DFT results

1. GaInSc4N6 (Pm): HSE06+D3(BJ)-ATM calculated minimum direct band gap 2.217 eV
2. CdMgSe2 (P3m1): HSE06@PBE calculated minimum direct band gap 2.337 eV
3. Zr2ScKO6 (Amm2): HSE06 calculated minimum direct band gap 5.539 eV
4. SnGe2SiO8 (P3): HSE06@PBE calculated minimum direct band gap 4.813 eV
5. Cd6Mg2S3Se5 (Cm), +1% biaxial strain in the (001) plane: PBE calculated minimum direct band gap 0.859 eV
6. w-BN (P6_3mc), -1.2% uniaxial strain along [1-100]: GW (G0W0@PBEsol) calculated minimum direct band gap 10.22 eV [experiment: BN (hexagonal layered, P63/mmc): smallest direct gap 6.36 eV (film, 300 K, photocurrent excitation spectroscopy)]
7. 15R-ZnS (R3m), -2.4% uniaxial strain along [11-20]: PBEsol calculated minimum direct band gap 2.038 eV [experiment: unstrained ZnS (zincblende, F-43m): band gap 3.54 eV (300 K, direct)]
8. HgZnS2 (P3m1), +2% biaxial strain in the (11-20) plane: HSE06@PBE calculated minimum direct band gap 1.262 eV